## CuAu-ordered copper indium telluride (space group P-4m2)
PET-MAD-S 1.6 (machine-learned potential) results
enthalpy of formation: -0.37 eV/atom
lab value: CuInTe2 (I-42d): formation enthalpy = -107.1 kJ/mol

## O2SnZn (space group P4mm)
PBE+D3(BJ) results
enthalpy of formation: -1.15 eV/atom

## O6Si2Sn (space group C222)
PET-OMat-S (machine-learned potential) results
V/N: 16.5 Å^3/atom

## S4SnTi (space group Imma)
PET-OMAD-S (machine-learned potential) results
V/N: 21.1 Å^3/atom

## As2CaMn2 (space group P-3m1), +1% isotropic strain within the (0001) plane
GGA-PBEsol results
total magnetic moment per atom: 0.00 μB per atom

## S3Se5W4 (space group Pm), under +1.2% shear between [010] and [001]
GW (G0W0 from PBE) results
calculated smallest direct gap: 1.496 eV

## BiSSeTl (space group P4/mmm)
GGA-PBE results
remark: doubtful
electronic DOS in a window of about ±0.2 eV centered on the Fermi energy: 0.411 states/eV per atom
average v_F: 4.261 10⁵ m/s

## CaHfP4Pd4 (space group C2/m)
r²SCAN results
unit-cell edge length a: 11.00 Å
unit-cell edge length b: 3.974 Å
length of lattice vector c: 8.247 Å
density ρ: 7.602 g/cc
average nearest-neighbor distance: 2.392 Å
∠(a, c) of the conventional cell: 111.5 deg

## Cr2MoO9 (space group Cmmm)
PET-OMAD-S (machine-learned potential) results
softest optical mode frequency at q = 0 (negative if unstable): -525.8 cm⁻¹

## CaCu5-type lanthanum pentanickel
GGA-PBE results
electronic DOS in a window of about ±0.2 eV centered on the Fermi energy: 0.904 states/eV per atom
electron spin polarization in an energy window around E_F: -37.34 %
largest on-site spin moment: 0.334 μ_B

## CoNiSiSn (space group P4mm), -1.5% isotropic strain within the (001) plane
AM05 results
remark: doubtful
electronic DOS in a window of about ±0.2 eV centered on the Fermi energy: 0.549 states/eV per atom

## berlinite (aluminum phosphate), -0.8% isotropic strain within the (0001) plane
CHGNet 0.3.0+D3(BJ) (machine-learned potential) results
V/N: 12.6 Å^3/atom
lab value: unstrained AlPO4 (P3121): volume = 12.89 Å³/atom (diffraction)

## HfO6Pb2Ti (space group R3m), +1% isotropic strain within the (11-20) plane
PET-OMat-S (machine-learned potential) results
strain-induced change in total energy: 1.642 meV/atom
⟨σ_∥⟩ (tension positive): 1.894 GPa

## Co5Fe2Pt3 (space group P3m1)
r²SCAN results
remark: doubtful: it includes the strain energy of another functional's geometry
enthalpy of formation: 0.05 eV/atom

## β-lithium antimonide
r²SCAN results
softest optical mode frequency at q = 0 (negative if unstable): 167.0 cm⁻¹

## CoNiSi2 (space group Pmn21), +1.5% isotropic strain within the (100) plane
GGA-PBEsol results
unit-cell edge length a: 3.055 Å
unit-cell edge length b: 5.243 Å
length of lattice vector c: 5.805 Å
density ρ: 6.208 g/cc
average nearest-neighbor distance: 2.262 Å
shortest center-to-vertex distance in the Si coordination polyhedron: 2.249 Å

## CdS2Sn (space group P4mm)
DFT-LDA results
remark: doubtful
electronic DOS in a window of about ±0.2 eV centered on the Fermi energy: 0.155 states/eV per atom

## Pb3Hf2SnO9 (space group P4mm)
GGA-PBEsol results
remark: doubtful
length of lattice vector c: 12.43 Å

## AsIn5N2P2 (space group I-4m2)
PET-OMAD-S (machine-learned potential) results
bulk modulus K: 82 GPa

## aluminum nitride (space group P63/mmc)
r²SCAN results
hole effective mass m_h* harmonically averaged over directions: 1.997 mₑ

## CuSiN2 (space group Pna21), at 2.5 GPa
GGA-PBE results
unit-cell edge length a: 5.149 Å
unit-cell edge length b: 6.297 Å
length of lattice vector c: 5.040 Å
density ρ: 4.862 g/cc
average nearest-neighbor distance: 1.814 Å
avg. NN distance at the Cu site (4 neighbors): 2.037 Å

## Al2Ir (space group P4/mmm), (001)-plane biaxial strain: +3%, cell clamped out of plane
r²SCAN results
electronic DOS in a window of about ±0.2 eV centered on the Fermi energy: 0.280 states/eV per atom
average v_F: 9.268 10⁵ m/s

## HfO9Pb3Zr2 (space group P4/mmm), under an applied pressure of 10 GPa
GGA-PBE results
unit-cell edge length a: 4.099 Å
length of lattice vector c: 12.30 Å
density ρ: 9.053 g/cc
average nearest-neighbor distance: 2.216 Å
avg. NN distance at the Zr site (6 neighbors): 2.052 Å

## ScInN2 (space group R-3m), +1.5% biaxial strain in the (0001) plane
GGA-PBEsol results
unit-cell edge length a: 3.301 Å
length of lattice vector c: 15.44 Å
density ρ: 6.423 g/cc
average nearest-neighbor distance: 2.281 Å
shortest center-to-vertex distance in the Sc coordination polyhedron: 2.262 Å
distance from scandium to the furthest atom in its first coordination sphere: 2.262 Å